Simulation summary

| compound | symmetry | system | theory | remark | result | experimental value |
|---|---|---|---|---|---|---|
| As1 Ga1 In2 Sb2 | P3m1 | - | PBE | doubtful | elastic constant C13 22.04 GPa; elastic constant C33 85.05 GPa; elastic constant C44 20.97 GPa | - |
| Hg1 S1 Te1 Zn1 | P4/mmm | - | PBEsol | - | elastic constant C13 49.81 GPa; elastic constant C33 126.7 GPa; elastic constant C44 24.82 GPa | - |
| Al1 As6 Ga5 | R3 | - | PBE | - | elastic constant C13 24.79 GPa; elastic constant C33 139.1 GPa; elastic constant C44 32.83 GPa; Poisson's ratio (Hill average) 0.235; Vickers hardness (empirical estimate) 6.024 GPa; longitudinal speed of sound in a polycrystal 4.883 km/s | - |
| ZrMg | Pm-3m | - | WC | - | elastic constant C13 70.66 GPa; elastic constant C33 89.92 GPa; elastic constant C44 66.44 GPa; Poisson's ratio (Hill average) 0.319 | - |
| ZrHfCN | P4/mmm | - | PBEsol | - | elastic constant C13 109.1 GPa; elastic constant C33 566.4 GPa; elastic constant C44 175.0 GPa; Poisson's ratio (Hill average) 0.203; longitudinal speed of sound in a polycrystal 7.168 km/s; transverse speed of sound in a polycrystal 4.376 km/s | - |
| C2 Ta1 V1 | P-6m2 | - | PBEsol | - | elastic constant C13 218.8 GPa; elastic constant C33 505.4 GPa; elastic constant C44 110.2 GPa; Poisson's ratio (Hill average) 0.302; longitudinal speed of sound in a polycrystal 6.947 km/s; transverse speed of sound in a polycrystal 3.699 km/s | - |
| TiNbC2 | P4/mmm | - | r2SCAN | - | elastic constant C13 134.3 GPa; elastic constant C33 604.7 GPa; elastic constant C44 191.4 GPa; Poisson's ratio (Hill average) 0.210; longitudinal speed of sound in a polycrystal 9.500 km/s; transverse speed of sound in a polycrystal 5.755 km/s | - |
| Ga3 In1 S2 Se2 | P3m1 | - | PBE+D3(BJ) | - | elastic constant C13 11.03 GPa; elastic constant C33 39.33 GPa; elastic constant C44 9.42 GPa; Poisson's ratio (Hill average) 0.256 | - |
| WC-type MoN | P-6m2 | - | PBE | - | elastic constant C13 216.9 GPa; elastic constant C33 726.5 GPa; elastic constant C44 117.3 GPa | - |
| Cd1 O6 Sn2 Zn1 | R3 | - | PBEsol | - | elastic constant C13 92.10 GPa; elastic constant C33 179.5 GPa; elastic constant C44 27.53 GPa; Poisson's ratio (Hill average) 0.362; longitudinal speed of sound in a polycrystal 5.470 km/s; transverse speed of sound in a polycrystal 2.541 km/s | - |
| Al3P2As | P3m1 | - | PBEsol | - | elastic constant C13 43.76 GPa; elastic constant C33 157.5 GPa; elastic constant C44 38.34 GPa | - |
| NbP₂ (niobium diphosphide) | I4/mmm | - | r2SCAN | - | elastic constant C13 69.84 GPa; elastic constant C33 436.0 GPa; elastic constant C44 65.08 GPa; Poisson's ratio (Hill average) 0.240; longitudinal speed of sound in a polycrystal 7.227 km/s; transverse speed of sound in a polycrystal 4.229 km/s | - |
| NiPt | P4/mmm | on the lattice of NiFe | PBEsol | - | elastic constant C13 452.2 GPa; elastic constant C33 661.2 GPa; elastic constant C44 211.2 GPa; largest spin moment on one atom 0.000 μB; Poisson's ratio (Hill average) 0.358; longitudinal speed of sound in a polycrystal 6.466 km/s | unstrained Ni0.5Pt0.5 (alloy, Fm-3m): ordered moment 0.28 μB (for Ni, magnetic diffuse neutron scattering) |
| Mg2GeSiO6 | R3 | - | PBE | - | elastic constant C13 72.01 GPa; elastic constant C33 305.3 GPa; elastic constant C44 84.67 GPa; Poisson's ratio (Hill average) 0.252; longitudinal speed of sound in a polycrystal 8.616 km/s; transverse speed of sound in a polycrystal 4.959 km/s | - |
| PtTe2 | P-3m1 | - | LDA | - | elastic constant C13 50.90 GPa; elastic constant C33 74.66 GPa; elastic constant C44 41.39 GPa; Poisson's ratio (Hill average) 0.285; longitudinal speed of sound in a polycrystal 3.450 km/s; transverse speed of sound in a polycrystal 1.892 km/s | - |
| Hf1 N2 Zr1 | P4/mmm | - | PBEsol | - | elastic constant C13 108.8 GPa; elastic constant C33 619.5 GPa; elastic constant C44 124.2 GPa; Poisson's ratio (Hill average) 0.253; longitudinal speed of sound in a polycrystal 6.853 km/s; transverse speed of sound in a polycrystal 3.940 km/s | - |
| Mo1 Se1 Te1 | P-6m2 | - | PBE+D3(BJ) | - | elastic constant C13 14.92 GPa; elastic constant C33 68.94 GPa; elastic constant C44 26.57 GPa; Poisson's ratio (Hill average) 0.191 | - |
| dhcp aluminum | P6₃/mmc | started as P63/mmc | r2SCAN | - | elastic constant C13 63.25 GPa; elastic constant C33 143.8 GPa; elastic constant C44 36.11 GPa; Poisson's ratio (Hill average) 0.309; longitudinal speed of sound in a polycrystal 7.194 km/s; transverse speed of sound in a polycrystal 3.779 km/s | Al (Fm-3m): Poisson's ratio 0.33 (>99.5% pure), longitudinal speed of sound 6300 m/s (293 K), transverse speed of sound 3.08 km/s (polycrystal, 293 K) |
| NiMo | P4/mmm | - | PBEsol | - | elastic constant C13 219.4 GPa; elastic constant C33 334.6 GPa; elastic constant C44 158.3 GPa; Drude plasma energy (mean over directions) 6.968 eV; Drude plasma energy (in the basal plane) 7.436 eV; Drude plasma energy (along c) 5.923 eV | - |
| Al1 Ga1 N3 Sc1 | P3m1 | - | PBEsol | - | elastic constant C13 93.92 GPa; elastic constant C33 504.9 GPa; elastic constant C44 118.3 GPa; Poisson's ratio (Hill average) 0.244; longitudinal speed of sound in a polycrystal 8.945 km/s; transverse speed of sound in a polycrystal 5.202 km/s | - |
| Se1 Te2 Zn3 | I-4m2 | - | LDA | - | elastic constant C13 48.41 GPa; elastic constant C33 81.63 GPa; elastic constant C44 35.58 GPa; Poisson's ratio (Hill average) 0.305; longitudinal speed of sound in a polycrystal 4.063 km/s; transverse speed of sound in a polycrystal 2.152 km/s | - |
| N2 Nb1 Ta1 | P-6m2 | - | PBE | - | elastic constant C13 167.6 GPa; elastic constant C33 626.3 GPa; elastic constant C44 199.8 GPa; Poisson's ratio (Hill average) 0.241; longitudinal speed of sound in a polycrystal 7.166 km/s; transverse speed of sound in a polycrystal 4.188 km/s | - |
| C1 Ge1 Sn2 | P3m1 | - | LDA | - | elastic constant C13 44.05 GPa; elastic constant C33 184.6 GPa; elastic constant C44 39.17 GPa; Poisson's ratio (Hill average) 0.277; Vickers hardness (empirical estimate) 6.358 GPa; longitudinal speed of sound in a polycrystal 4.607 km/s | - |
| Cu2 Hf1 Hg1 S4 | I-42m | - | PBE | - | elastic constant C13 57.62 GPa; elastic constant C33 83.62 GPa; elastic constant C44 18.90 GPa; Poisson's ratio (Hill average) 0.384; longitudinal speed of sound in a polycrystal 3.808 km/s; transverse speed of sound in a polycrystal 1.651 km/s | - |
| Cd1 Mg1 Te3 Zn1 | P3m1 | - | PBEsol | - | elastic constant C13 27.86 GPa; elastic constant C33 73.68 GPa; elastic constant C44 12.47 GPa; Poisson's ratio (Hill average) 0.338; longitudinal speed of sound in a polycrystal 3.479 km/s; transverse speed of sound in a polycrystal 1.721 km/s | - |
| Cd2 Mg2 Se7 Zn3 | R3m | - | RPBE | - | elastic constant C13 31.88 GPa; elastic constant C33 85.56 GPa; elastic constant C44 16.04 GPa; Poisson's ratio (Hill average) 0.331; longitudinal speed of sound in a polycrystal 4.075 km/s; transverse speed of sound in a polycrystal 2.047 km/s | - |
| Al3 La2 O9 Y1 | P-3m1 | - | r²SCAN+D3(BJ)-ATM | - | elastic constant C13 104.6 GPa; elastic constant C33 443.5 GPa; elastic constant C44 130.1 GPa; Poisson's ratio (Hill average) 0.227; longitudinal speed of sound in a polycrystal 8.137 km/s; transverse speed of sound in a polycrystal 4.836 km/s | - |
| Be1 Cd1 P4 Si2 | I-4 | - | PBE | - | elastic constant C13 59.86 GPa; elastic constant C33 133.3 GPa; elastic constant C44 65.77 GPa; Poisson's ratio (Hill average) 0.242; longitudinal speed of sound in a polycrystal 6.828 km/s; transverse speed of sound in a polycrystal 3.984 km/s | - |
| ZnO (zinc oxide) | - | - | LDA | - | elastic constant C13 121.8 GPa; elastic constant C33 233.7 GPa; elastic constant C44 35.52 GPa; Poisson's ratio (Hill average) 0.383; longitudinal speed of sound in a polycrystal 6.007 km/s; transverse speed of sound in a polycrystal 2.621 km/s | C13 105 GPa (wurtzite), C33 210.9 GPa (single crystal), C44 42.47 GPa (single crystal, 300 K), Poisson's ratio 0.358 (hexagonal, 293 K, polycrystal average from single-crystal data), longitudinal speed of sound 6400 m/s, or 6.4 km/s (hexagonal, point group 6mm, single crystal, extensional mode), transverse speed of sound 2945 m/s (single crystal, thickness shear mode) |
| As1 Bi1 Ca1 Mg2 | P3m1 | - | PBEsol | - | elastic constant C13 24.68 GPa; elastic constant C33 72.95 GPa; elastic constant C44 33.31 GPa | - |
| Mg2 S4 Se1 Zn3 | R3m | - | PBEsol | - | elastic constant C13 42.84 GPa; elastic constant C33 113.5 GPa; elastic constant C44 20.19 GPa; Poisson's ratio (Hill average) 0.334; longitudinal speed of sound in a polycrystal 5.278 km/s; transverse speed of sound in a polycrystal 2.633 km/s | - |
| Al4P3As | I-42m | - | r2SCAN | - | elastic constant C13 64.53 GPa; elastic constant C33 132.9 GPa; elastic constant C44 65.32 GPa; Poisson's ratio (Hill average) 0.258; Vickers hardness (empirical estimate) 7.609 GPa; longitudinal speed of sound in a polycrystal 7.537 km/s | - |